ErNiSi2 (Cmcm): theory against experiment

### Volume
| source | value | notes |
|---|---|---|
| DFT (r2SCAN) | 15.76 Å³/atom | calculated |
| r2SCAN+rVV10 | 15.63 Å³/atom | calculated |
| experiment | 15.99 Å³/atom | 295 K, diffraction |